Simulation summary

BaFeO3 in P63/mmc by r2SCAN -> largest local moment 3.17 μB, magnetic polarization J 0.00 T, abs((N_↑ − N_↓)/(N_↑ + N_↓)) at EF 0.00 %, magnetic energy difference ΔE = E_other − EFM (lowest-energy other order) -27 meV per magnetic atom; vs lab value: BaFeO3 (cubic perovskite, Pm-3m): saturation moment per atom 0.7 μB (powder, in a saturating field, magnetisation)
KNiO2 in C2/m by r²SCAN+U (remark: the magnetic order is undecided) -> largest local moment 0.83 μB, magnetic polarization J 0.17 T, magnetic energy difference ΔE = E_other − EFM (lowest-energy other order) 0.0 meV per magnetic atom
CuNi6O8 in Fm-3m by r2SCAN (remark: the magnetic order is undecided) -> largest local moment 1.60 μB, magnetic polarization J 0.08 T, abs((N_↑ − N_↓)/(N_↑ + N_↓)) at EF 98 %, magnetic energy difference ΔE = E_other − EFM (lowest-energy other order) -83 meV per magnetic atom
La4CON2 in I4/mmm by PBEsol (remark: the magnetic order is undecided) -> largest local moment 0.04 μB, magnetic polarization J 0.05 T, abs((N_↑ − N_↓)/(N_↑ + N_↓)) at EF 7 %
cobaltous sulfide in P6_3mc by r2SCAN -> largest local moment 2.18 μB, magnetic polarization J 0.00 T, magnetic energy difference ΔE = E_other − EFM (lowest-energy other order) -196 meV per magnetic atom
SrCaVMoO6 in P2_1 by r²SCAN+U -> largest local moment 1.38 μB, magnetic polarization J 0.00 T, magnetic energy difference ΔE = E_other − EFM (lowest-energy other order) -37 meV per magnetic atom
TmCr6GaGe5 in Pm by r2SCAN (remark: 4f moments left out) -> largest local moment 2.80 μB, magnetic polarization J 0.00 T, abs((N_↑ − N_↓)/(N_↑ + N_↓)) at EF 0.00 %, magnetic energy difference ΔE = E_other − EFM (lowest-energy other order) -239 meV per magnetic atom
Zn4NiS5 in C2 by r2SCAN -> largest local moment 1.43 μB, magnetic polarization J 0.00 T
lithium ozonide in Imm2 by r2SCAN -> largest local moment 0.28 μB, magnetic polarization J 0.00 T
Li3W2O7 in Cmc2_1 by r²SCAN+rVV10 (remark: the magnetic order is undecided) -> largest local moment 0.06 μB, magnetic polarization J 0.03 T, abs((N_↑ − N_↓)/(N_↑ + N_↓)) at EF 41 %, magnetic energy difference ΔE = E_other − EFM (lowest-energy other order) 1 meV per magnetic atom
MnAlSi in P4/nmm by r2SCAN -> largest local moment 2.20 μB, magnetic polarization J 0.60 T, abs((N_↑ − N_↓)/(N_↑ + N_↓)) at EF 25 %, magnetic energy difference ΔE = E_other − EFM (lowest-energy other order) 21 meV per magnetic atom
Fe3Ga2Si3 in P-1 by r2SCAN (remark: the magnetic order is undecided) -> largest local moment 0.43 μB, magnetic polarization J 0.00 T, magnetic energy difference ΔE = E_other − EFM (lowest-energy other order) -1 meV per magnetic atom
Co2Pd3O9 in P-1 by r2SCAN -> largest local moment 2.54 μB, magnetic polarization J 0.00 T, magnetic energy difference ΔE = E_other − EFM (lowest-energy other order) -33 meV per magnetic atom
NiGe2O5 in R3 by r²SCAN+U -> largest local moment 1.70 μB, magnetic polarization J 0.00 T, magnetic energy difference ΔE = E_other − EFM (lowest-energy other order) -11 meV per magnetic atom
NiPt3O6 in Cmmm by r²SCAN+U -> largest local moment 1.73 μB, magnetic polarization J 0.00 T, magnetic energy difference ΔE = E_other − EFM (lowest-energy other order) -4 meV per magnetic atom
GdBiFe2O6 in Pmc21 by r2SCAN (remark: the magnetic order is undecided) -> largest local moment 6.86 μB, magnetic polarization J 0.00 T, magnetic energy difference ΔE = E_other − EFM (lowest-energy other order) -183 meV per magnetic atom
MnSnGeO6 in P4_2nm by r²SCAN+U -> largest local moment 2.64 μB, magnetic polarization J 0.38 T, magnetic energy difference ΔE = E_other − EFM (lowest-energy other order) 1 meV per magnetic atom
Bi2MnTiO6 in P2_1 by r2SCAN -> largest local moment 3.93 μB, magnetic polarization J 0.00 T, magnetic energy difference ΔE = E_other − EFM (lowest-energy other order) -24 meV per magnetic atom
Sc2HfC2 in P-3m1 by r²SCAN+D4 (remark: the magnetic order is undecided) -> largest local moment 0.04 μB, magnetic polarization J 0.05 T, abs((N_↑ − N_↓)/(N_↑ + N_↓)) at EF 34 %
LiSc2CoC4 in Immm by r2SCAN -> largest local moment 0.55 μB, magnetic polarization J 0.00 T, abs((N_↑ − N_↓)/(N_↑ + N_↓)) at EF 0.00 %, magnetic energy difference ΔE = E_other − EFM (lowest-energy other order) -4.1 meV per magnetic atom
orthorhombic holmium orthochromite by r²SCAN+U (remark: 4f moments left out) -> largest local moment 2.37 μB, magnetic polarization J 0.00 T, magnetic energy difference ΔE = E_other − EFM (lowest-energy other order) -23 meV per magnetic atom; vs lab value: ordered moment 7 μB (for Ho, 4.2 K, antiferromagnetic component only)
Ac3Sb2S2 in I2_13 by r2SCAN (remark: the magnetic order is undecided) -> largest local moment 0.07 μB, magnetic polarization J 0.02 T, abs((N_↑ − N_↓)/(N_↑ + N_↓)) at EF 6 %, magnetic energy difference ΔE = E_other − EFM (lowest-energy other order) 1 meV per magnetic atom
ZnFe2O3 in F222 by r²SCAN+U -> largest local moment 3.29 μB, magnetic polarization J 0.00 T, magnetic energy difference ΔE = E_other − EFM (lowest-energy other order) -122 meV per magnetic atom
Li2NiIn2O5 in C2/c by r2SCAN -> largest local moment 1.62 μB, magnetic polarization J 0.00 T, magnetic energy difference ΔE = E_other − EFM (lowest-energy other order) -55 meV per magnetic atom
ZnNiAl4O8 in F-43m by r²SCAN+U -> largest local moment 1.68 μB, magnetic polarization J 0.00 T, magnetic energy difference ΔE = E_other − EFM (lowest-energy other order) -2 meV per magnetic atom
Cu2AlO3 in Pmmn by r²SCAN+U+rVV10 -> largest local moment 0.44 μB, magnetic polarization J 0.00 T, magnetic energy difference ΔE = E_other − EFM (lowest-energy other order) -8 meV per magnetic atom
Cs3MoO4 in Pnma by r²SCAN+U -> largest local moment 0.41 μB, magnetic polarization J 0.00 T, magnetic energy difference ΔE = E_other − EFM (lowest-energy other order) -1 meV per magnetic atom
Eu2Ta4WMoS12 in Amm2 by r2SCAN (remark: the magnetic order is undecided) -> largest local moment 6.80 μB, magnetic polarization J 0.39 T, magnetic energy difference ΔE = E_other − EFM (lowest-energy other order) 0.0 meV per magnetic atom
Co4NiBe3GeSi in R3m by r2SCAN -> largest local moment 0.86 μB, magnetic polarization J 0.00 T, abs((N_↑ − N_↓)/(N_↑ + N_↓)) at EF 0.00 %, magnetic energy difference ΔE = E_other − EFM (lowest-energy other order) -36 meV per magnetic atom
Mg4W2O9 in C2/c by r²SCAN+U (remark: the magnetic order is undecided) -> largest local moment 0.39 μB, magnetic polarization J 0.15 T, magnetic energy difference ΔE = E_other − EFM (lowest-energy other order) 0.0 meV per magnetic atom
Cs4FeIrO6 in C2 by r²SCAN+U -> largest local moment 3.71 μB, magnetic polarization J 0.00 T, magnetic energy difference ΔE = E_other − EFM (lowest-energy other order) -1 meV per magnetic atom
LiCo2Ga3 in P-3m1 by r2SCAN -> largest local moment 0.69 μB, magnetic polarization J 0.00 T, abs((N_↑ − N_↓)/(N_↑ + N_↓)) at EF 0.00 %, magnetic energy difference ΔE = E_other − EFM (lowest-energy other order) -6 meV per magnetic atom